DFT results

PBE+U run on Na2CoFeF7 (space group Imma, orthorhombic) finished: lattice parameter a = 7.335 Å, cell length b = 10.47 Å, length of lattice vector c = 7.627 Å
GGA-PBEsol run on Na2Li2OS (space group R-3m, rhombohedral) finished: average volume per atom = 16.0 A^3/atom
GGA-PBEsol run on MnFeNi2 (space group Pmmm, orthorhombic), (001) plane strained biaxially by +2% finished: distance from Mn to its farthest first-shell neighbor = 2.532 Å, perpendicular strain ε_⊥ along the (001) normal = -1.071 %
r²SCAN run on cubic perovskite KPbBr3 (space group Pm-3m, cubic) finished: average volume per atom = 41.5 A^3/atom
HSE run on high quartz (SiO2) finished: calculated E_gap = 7.51 eV; vs measured: SiO2 (quartz, P3121): band gap 9.0 eV (approximate)
LAK run on Pd8In3Bi (space group P-6m2) finished: calculated E_gap = 0.00 eV
MACE-MPA-0 (machine-learned potential) run on TaSi2CGe2 (space group P3m1, trigonal), (0001) plane strained biaxially by -1.5% finished: average volume per atom = 17.4 A^3/atom
GGA-PBE run on MnFeCoNi (space group Pmmm), on the lattice of MnFePtNi finished: D(E) averaged from about 0.2 eV below to about 0.2 eV above E_F = 1.207 states/eV per atom, DOS spin polarization near E_F = -55.72 %, maximum local spin moment = 3.290 μB
GGA-PBEsol run on Hf2HF (space group P-4m2, tetragonal), pressurized to 6 GPa finished: average volume per atom = 13.1 A^3/atom
GGA-PBEsol run on Pb3Ti2SnO9 (space group Pm, monoclinic), (001) plane strained biaxially by +1.5% (remark: doubtful) finished: effective mass of electrons = 3.73 mₑ
GGA-PBEsol run on ScCuSTe (space group Pmm2, orthorhombic), -2% uniaxial deformation along [001] (remark: without LO-TO splitting) finished: top zone-centre optical mode = 395 cm-1
PBE+D3(BJ) run on Se (space group P3121, trigonal), (0001) plane strained biaxially by +2.4% finished: lowest optical phonon frequency at Γ (imaginary shown as negative) = 121.4 cm-1
GGA-PBEsol run on ZnC2Se2 (space group Pc, monoclinic), pressurized to 6 GPa finished: average volume per atom = 13.9 A^3/atom
GGA-PBE run on Ag4In2SnSb (space group Pmm2), at 4.5 GPa finished: distance from Sn to its farthest first-shell neighbor = 3.231 Å, volume change = -6.742 %
LDA run on Sn4C3Ge (space group P-43m, cubic) (remark: without LO-TO splitting) finished: top zone-centre optical mode = 539 cm-1
LDA run on BaSrCoNiO5 (space group Pmmm, orthorhombic), pressurized to 4 GPa finished: average volume per atom = 11.8 A^3/atom
GGA-PBE run on Nb5N6 (space group P63/mcm, hexagonal), (10-10) plane strained biaxially by -1.6% finished: average volume per atom = 10.9 A^3/atom; vs measured: unstrained Nb5N6 (P63/mcm): volume 11.02 Å³/atom (diffraction)
PET-OMat-S (machine-learned potential) run on BaZn2Sn2 (space group P4/nmm), +2% biaxial strain in the (001) plane, other dimensions held finished: elastic strain energy = 5.712 meV atom⁻¹, half-trace of the in-plane stress tensor (compression negative) = 1.674 GPa
vdW-DF2 run on SnO2, 2D sheet, uniaxial strain of -1% in the sheet plane, transverse to the shortest primitive vector finished: CBM depth below vacuum = 6.76 eV
GGA-PBE run on MnRuPtGa (space group F-43m, cubic) finished: formation energy per atom = -0.36 eV per atom
GGA-PBE run on HfTi3S4O4 (space group Cmmm) finished: formation energy per atom = -2.05 eV per atom
PET-OMat-S (machine-learned potential) run on RuSi2 (space group Fm-3m) finished: average volume per atom = 15.3 A^3/atom
EAM (force field) run on AgAl3 (space group C2/m, monoclinic) finished: average volume per atom = 16.6 A^3/atom
PBE+D3(BJ) run on Pt4S3Se3Te2 (space group P3m1, trigonal) finished: formation energy per atom = 0.03 eV per atom